GeP4Pd2Si5 [No. 1], -3% uniaxial deformation along [010]; CHGNet 0.3.0 (machine-learned potential); energy relative to the unstrained cell 2.102 meV/atom; uniaxial stress, positive in tension -1.246 GPa
C2N2S [No. 61]; r2SCAN+D3(BJ)-ATM; electron effective mass 1.64 m_e
CaFeIrP2 [No. 119]; MACE-MPA-0 (machine-learned potential); formation energy -0.81 eV/atom
Na2Ba2UO2S4 [P-1], +1.5% biaxial strain in the (001) plane; EV93; calculated smallest direct gap 1.423 eV
Pt10TaTi [No. 47], cell parameters taken from TaTiIr10; r²SCAN; mean distance to the nearest neighbour 2.699 Å; mean distance from the Pt site to its 12 nearest neighbours 2.746 Å
AgPd2S4 [No. 10]; MACE-MPA-0 (machine-learned potential) (remark: without LO-TO splitting); highest zone-center phonon 327 cm-1
H6N4NiO4 [No. 12]; DFT-LDA; electron effective mass 2.89 m_e
GaKS2 [No. 122]; GGA-PBEsol; lowest optical phonon at the zone centre (negative if imaginary) 65.96 cm⁻¹
Pt5NiCu4 [P4/mmm]; TASK; density of states within about 0.2 eV of the Fermi level 0.731 states/eV per atom; spin polarisation near the Fermi level -28.88 %; largest spin moment on one atom 1.072 μB
BiNb2S6 [No. 12]; r2SCAN-L; density of states within about 0.2 eV of the Fermi level 0.147 states/eV per atom
FePd7 [No. 225], +2.25% equibiaxial strain in (110); r²SCAN; density of states within about 0.2 eV of the Fermi level 1.055 states/eV per atom; spin polarisation near the Fermi level -58.39 %; largest spin moment on one atom 3.654 μB; orbital moment of the most magnetic element 0.066 μB; energy relative to the unstrained cell 13.02 meV/atom; mean in-plane stress, positive in tension 6.224 GPa
BGa2InP4 [No. 6]; HSE; calculated band gap 1.27 eV
La3MgRu [No. 221], +1% equibiaxial strain in (001); GGA-PBEsol; volume 32.9 Å³/atom
Ni3In [Pm-3m], +5.4% shear strain between [110] and [001]; PET-OMat-S (machine-learned potential); energy relative to the unstrained cell 10.80 meV/atom; shear stress 4.847 GPa
BaNi4O8 [No. 166]; r2SCAN-L; density of states within about 0.4 eV of the Fermi level 0.523 states/eV per atom; spin polarisation near the Fermi level 48.30 %; largest spin moment on one atom 1.304 μB
InN [No. 187]; HSE; calculated band gap 0.00 eV [experiment: InN (P63mc): band gap 0.7 eV (photoluminescence)]
BaSn2Te3 [P-3m1], P3m1 order with 33% unlike pairs; r²SCAN; formation energy -0.83 eV/atom
Li3SbO4 [I4/mmm]; HSE; calculated band gap 3.52 eV
SbN2F5 [Immm]; DD-PBE0; calculated smallest direct gap 10.52 eV
CrKO6Os [No. 149]; PET-OMat-S (machine-learned potential); shear modulus (Hill average) 23.15 GPa; Young's modulus (Hill average) 60.21 GPa; elastic constant C11 141.5 GPa; elastic constant C12 75.22 GPa; elastic constant C13 11.83 GPa; elastic constant C33 53.92 GPa
wurtzite-stannite Cu2S4SiZn, +3% uniaxial deformation along [010]; r2SCAN0; calculated smallest direct gap 3.720 eV [experiment: unstrained Cu2S4SiZn (wurtz-stannite, Pmn21): smallest direct gap 3.32 eV (300 K)]
Sc2AsTe [R-3m], +1% uniaxial strain along [11-20]; r²SCAN; volume 23.0 Å³/atom
Ta4Pd3Au [Pm]; r²SCAN; shortest distance from Au to its first shell of neighbours 2.715 Å; longest distance from Au to its first shell of neighbours 2.798 Å
AgSeO2F [P21/m]; r²SCAN; volume 15.4 Å³/atom
C4H8N2OS [P21/c]; r2SCAN+D3(BJ) (remark: without LO-TO splitting); highest zone-center phonon 3519 cm-1
PtS8Ti3 [No. 166], pressurized to 4.5 GPa; HSE06+D3(BJ); calculated smallest direct gap 0.505 eV
CoInSb [No. 216]; GGA-PBEsol; lowest optical phonon at the zone centre (negative if imaginary) 144.8 cm⁻¹
ordered Hg0.75Mg0.25S [No. 38]; r²SCAN; electron effective mass 0.07 m_e
RuSe4 [No. 12]; PBEsol+DMFT; largest lasting moment of a d shell in the paramagnet 0.012 μB; largest instantaneous moment of a d shell 1.365 μB; mass enhancement of the quasiparticles 1.062
Fe2PdMn6 [C2/m], -0.8% biaxial strain in the (001) plane; MACE-MPA-0 (machine-learned potential) (remark: not the ground state); energy relative to the unstrained cell 1.064 meV/atom; mean in-plane stress, positive in tension -1.766 GPa
VFe3 [Pm-3m]; DFT-LDA; elastic constant C12 252.1 GPa; elastic constant C44 201.6 GPa; largest spin moment on one atom 0.871 μB; Poisson's ratio (Hill average) 0.304; longitudinal speed of sound in a polycrystal 7.438 km/s; transverse speed of sound in a polycrystal 3.945 km/s
Li2ZnBr2I2 [P1], +1% uniaxial strain along [010]; SG4; volume 30.7 Å³/atom